Computed values

Measurements on BN (P63/mmc) find a highest zone-centre phonon of 1366 cm⁻¹ (hexagonal, AA' stacking, Raman spectroscopy). Within r2SCAN+rVV10, hexagonal BN (remark: without LO-TO splitting) is found to have a highest phonon wavenumber at q = 0 (without LO–TO splitting) of 1371 cm⁻¹. Within r2SCAN, PbHfF6 (space group Cmme, orthorhombic) (remark: has imaginary modes; without LO-TO splitting) is found to have a highest phonon wavenumber at q = 0 (without LO–TO splitting) of 568 cm⁻¹. CaIrSn2 (space group Cmcm, orthorhombic) was studied in r2SCAN (remark: without LO-TO splitting), where its highest phonon wavenumber at q = 0 (without LO–TO splitting) equals 205 cm⁻¹. Cu2HgSiSe2S2 (space group Fmm2) was studied in r2SCAN (remark: without LO-TO splitting), where its highest phonon wavenumber at q = 0 (without LO–TO splitting) equals 465 cm⁻¹. Within r2SCAN, Ag6SiO4(SeO4) (space group I41/amd, tetragonal) (remark: without LO-TO splitting) is found to have a highest phonon wavenumber at q = 0 (without LO–TO splitting) of 893 cm⁻¹. Ba6Ru2ON6 (space group R-3) was studied in r2SCAN (remark: without LO-TO splitting), where its highest phonon wavenumber at q = 0 (without LO–TO splitting) equals 764 cm⁻¹. Within r2SCAN+U, Sr5Mn5O13 (space group P4/m, tetragonal) (remark: without LO-TO splitting) is found to have a highest phonon wavenumber at q = 0 (without LO–TO splitting) of 682 cm⁻¹. Within r2SCAN, CaCr2Al20 (space group Fd-3m, cubic) (remark: without LO-TO splitting) is found to have a highest phonon wavenumber at q = 0 (without LO–TO splitting) of 417 cm⁻¹. Within r2SCAN, BaGa2TeO6 (space group C2/c) (remark: without LO-TO splitting) is found to have a highest phonon wavenumber at q = 0 (without LO–TO splitting) of 786 cm⁻¹. KSmP4O12 (space group C2/c, monoclinic) was studied in r2SCAN (remark: without LO-TO splitting), where its highest phonon wavenumber at q = 0 (without LO–TO splitting) equals 1352 cm⁻¹. MgMo2O2(PO4)2 (space group P1, triclinic) was studied in r2SCAN+U (remark: without LO-TO splitting), where its highest phonon wavenumber at q = 0 (without LO–TO splitting) equals 1125 cm⁻¹. Within r2SCAN+rVV10, BaMgSe2 (space group Cmcm, orthorhombic) (remark: has imaginary modes; without LO-TO splitting) is found to have a highest phonon wavenumber at q = 0 (without LO–TO splitting) of 323 cm⁻¹. Within r2SCAN, ZnH2C4O4 (space group C2/c, monoclinic) (remark: without LO-TO splitting) is found to have a highest phonon wavenumber at q = 0 (without LO–TO splitting) of 3201 cm⁻¹. Ag2MnInS4 (space group I-4, tetragonal) was studied in r2SCAN (remark: without LO-TO splitting), where its highest phonon wavenumber at q = 0 (without LO–TO splitting) equals 317 cm⁻¹. In the lab, Cu2O (Pn-3m) shows a highest zone-centre phonon of 79 meV, or 637 cm⁻¹ (Γ4- (Γ15-) mode). Cu2O (space group Fd-3m, cubic) was studied in r2SCAN (remark: without LO-TO splitting), where its highest phonon wavenumber at q = 0 (without LO–TO splitting) equals 691 cm⁻¹. Within r2SCAN, YScF6 (space group Fm-3m, cubic) (remark: without LO-TO splitting) is found to have a highest phonon wavenumber at q = 0 (without LO–TO splitting) of 618 cm⁻¹.